* CeIr3 (#166), +0.8% uniaxial strain along [11-20]: DFT (PBEsol) average volume per atom 17.5 Å3/atom [lab value: unstrained CeIr3 (R-3m): volume 17.65 Å³/atom (diffraction)]
* Al2ClBr5 (Pm): r²SCAN+D3(BJ) average volume per atom 32.6 Å3/atom